Simulation summary

LiH in Fm-3m
functional: PBE
bulk modulus: 36 GPa
measured: bulk modulus = 36 GPa (NaCl)

BaCa2Sb2 in P-3m1
functional: PET-MAD-S 1.6 (machine-learned potential)
bulk modulus: 31 GPa

VNb₂CN₂ in No. 139
functional: PET-MAD-S 1.6 (machine-learned potential)
bulk modulus: 254 GPa

HfPtSi in No. 216
functional: vdW-DF-cx
bulk modulus: 182 GPa

ordered YSb₀.₇₅P₀.₂₅ in No. 221
functional: PBEsol
bulk modulus: 70 GPa

Ba₄SO₃ in No. 221
functional: PBEsol
bulk modulus: 63 GPa

rock-salt KCl in Fm-3m
functional: LDA
bulk modulus: 24 GPa
measured: bulk modulus = 18.2 GPa (298 K)

naquite (iron monosilicide)
functional: PBEsol
bulk modulus: 240 GPa
measured: bulk modulus = 172 GPa (B20, powder, X-ray diffraction in multianvil apparatus)